{"formula": "Sr2ScNbO6", "sg": "Amm2", "xc": "SevenNet-l3i5+D3(BJ) (machine-learned potential)", "cell volume per atom [Å3/atom]": 13.6}
{"formula": "BFePt", "sg": "Cm, #8", "xc": "MACE-MPA-0 (machine-learned potential)", "minimum optical phonon frequency ω_min at the Γ point (imaginary modes negative) [cm⁻¹]": 59.96}
{"formula": "C₃N₃Nb₅Ti", "sg": "Cm, #8", "case": "-2.4% (010) biaxial strain, out-of-plane dimension fixed", "xc": "DFT (PBE)", "nearest-neighbor distance averaged over all atoms [Å]": 2.139, "shortest bond length from Nb to its first coordination sphere [Å]": 2.101, "maximum first-shell Nb–neighbour separation r_max [Å]": 2.243}
{"formula": "AlGe₂SbSe₅", "sg": "P3m1, #156", "case": "+1.6% (0001) biaxial strain, out-of-plane dimension fixed", "xc": "rev-vdW-DF2", "strain energy per atom [meV atom⁻¹]": 4.529, "average in-plane stress (tensile positive) [GPa]": 1.926}
{"formula": "Ni", "sg": "Fm-3m, #225", "xc": "DFT (PBE)", "mean density of states in a window of roughly ±0.2 eV centred on E_F [states/eV per atom]": 1.589, "Fermi-surface average of v_F [10⁵ m/s]": 2.949, "spin polarisation of the electronic states near the Fermi level [%]": -78.74, "largest atomic spin magnetic moment [μB]": 0.676, "measured": "ordered moment 0.6 μB (for Ni, reduced to saturation at 0 K)"}
{"formula": "PbZrO3", "sg": "Amm2", "case": "+2% biaxial strain in the (001) plane", "xc": "DFT (PBE)", "average electron effective mass [m0]": 0.36}
{"formula": "Ge₄Si₃Sn", "sg": "P3m1, #156", "case": "(0001)-plane biaxial strain: +2.4%", "xc": "DFT (PBE)", "cell length a [Å]": 4.154, "c lattice constant [Å]": 26.63, "crystal density [g/cm3]": 4.118, "nearest-neighbor distance averaged over all atoms [Å]": 2.484, "shortest bond length from Sn to its first coordination sphere [Å]": 2.609, "maximum first-shell Sn–neighbour separation r_max [Å]": 2.686}
{"formula": "Al₂GaInSb₄", "sg": "Cm, #8", "case": "-1% [001] uniaxial strain", "xc": "PBE+D3", "calculated E_g (direct) [eV]": 0.487}
{"formula": "Hg₂SSe", "sg": "Cm, #8", "xc": "DFT (r2SCAN)", "remark": "doubtful", "heat of formation [eV/atom]": -0.21}
{"formula": "IMg₂P", "sg": "P3m1, #156", "xc": "PBE+D3(BJ)", "crystal density [g/cm3]": 2.949, "nearest-neighbor distance averaged over all atoms [Å]": 2.535, "cell length a [Å]": 4.287, "c lattice constant [Å]": 7.305, "mean first-shell distance at the Mg site [Å]": 2.454}
{"formula": "cubic perovskite MgO₃Zr", "xc": "DFT (r2SCAN)", "crystal density [g/cm3]": 3.986, "nearest-neighbor distance averaged over all atoms [Å]": 2.211, "cell length a [Å]": 4.084, "avg. NN distance at the Mg site (12 neighbors) [Å]": 2.888}
{"formula": "PtS₄Sn", "sg": "P2/m, #10", "xc": "DFT (LDA)", "hole conductivity effective mass (directional harmonic mean) [m0]": 0.445}